[HSE06 hybrid DFT] geikielite (magnesium titanium trioxide), H atom occupying an O lattice site, 1-in-24 replacement: computed maximum gap around the Fermi energy = 3.220 eV, computed occupied-unoccupied gap = 2.010 eV, total magnetic moment per cell = 1 μB, maximum site-projected spin moment = 0.662 μB [experiment: undoped MgTiO3 (geikielite, R-3): band gap = 3.7 eV]
[sX-LDA] RbAuSeS2 [C2/c, no. 15], (001) face, slab thickness = 13.7 Å: computed smallest direct gap = 2.281 eV
[HISS] CdZn3Te4 [R3m, no. 160], (11-20) face, slab thickness = 8.7 Å: computed smallest direct gap = 2.837 eV
[GGA-PBEsol] RbSb [P2_1/c, no. 14]: volume per atom = 41.2 Å³ per atom [experiment: volume = 41.24 Å³/atom (293 K, diffraction)]
[PET-OMAD-S (machine-learned potential)] Sc3AsTe2 [C2/c, no. 15]: softest optical mode frequency at q = 0 (negative if unstable) = 66.20 1/cm
[rVV10] gold(II) fluoride [Cmce, no. 64]: cell parameter a = 6.008 Å, cell parameter along the b axis = 6.014 Å, c lattice constant = 5.231 Å, density = 8.258 g/cc, avg. NN distance rNN = 2.130 Å, average distance from F to its 2 nearest neighbors = 2.130 Å
[GGA-PBEsol] Mn3Co2Pt3Ni4 [P4mm, no. 99]: formation energy = -0.09 eV atom⁻¹
[r2SCAN meta-GGA] InGaAl2Sb4 [Amm2, no. 38], Zn atom occupying a Ga lattice site (site 2 of 2), 1-in-4 replacement: cell parameter a = 4.408 Å, cell parameter along the b axis = 8.822 Å, c lattice constant = 25.12 Å, ⟨d⟩ from the doped site to its 4 NNs = 2.644 Å, change in average atomic volume = -0.286 %